Calculated properties

DFT-r2SCAN run on K4AuTlSn3 (P1) finished: mean atomic volume = 43.8 A^3/atom
DD-RSH-CAM run on KAlH4 (potassium alanate) (I41/a) finished: calculated band-gap energy = 7.89 eV
r2SCAN+U run on YMnO3 (R3) finished: mean atomic volume = 11.6 A^3/atom; vs measured: YMnO3 (P63cm): volume 12.49 Å³/atom (diffraction)
r2SCAN+U+rVV10 run on Fr3Mn2F9 (C2) (remark: the magnetic order is undecided) finished: maximum local moment m_max = 3.21 Bohr magnetons, saturation magnetic polarisation J_s = 0.36 T, energy of the lowest non-ferromagnetic order relative to the ferromagnetic state = 0.0 meV per magnetic atom
DFT-r2SCAN run on Mg6Ni3Zn (P63/mmc), spin polarization neglected finished: ρ_calc = 3.87 g/cm^3, cohesive energy = 2.60 eV/atom, D(E_F) = 0.46 per eV per atom
DFT-HSE06 run on ZnAl2Te4 (zinc aluminum telluride) (Cmc21) finished: calculated min. direct gap = 2.33 eV
GW (G0W0@r2SCAN) run on smithsonite (zinc carbonate), start: r²SCAN finished: calculated band-gap energy = 6.92 eV
DFT-PBE run on L21 YAu2In finished: ΔE_f = -0.72 eV/atom
DFT-r2SCAN run on LiMgPdSn-type MnFeCoSi finished: magnetic moment = 1.00 μ_B/atom; vs measured: saturation moment per atom 1.025 μB (5 K, SQUID magnetometry)
r2SCANh run on LiBeN (P21/c) finished: calculated band-gap energy = 3.94 eV
DFT-r2SCAN run on SrGeF4 (Cmcm) finished: r2SCAN-calculated ε_inf = 2.54
DFT-r2SCAN run on K3Fe2O8 (R-3m) finished: calculated band-gap energy = 0.00 eV
r2SCANh run on Ra2AcTaO6 (Fm-3m) finished: magnetic moment = 0.00 μ_B/atom
DFT-PBE run on TlPd3O4 (Fm-3m) finished: magnetic moment = 0.00 μ_B/atom
DFT-r2SCAN run on GdIr3B2 (P6/mmm) (remark: the magnetic order is undecided) finished: magnetic moment = 1.21 μ_B/atom
DFT-PBE run on Li2BC5 (Cmcm) finished: ΔE_f = -0.12 eV/atom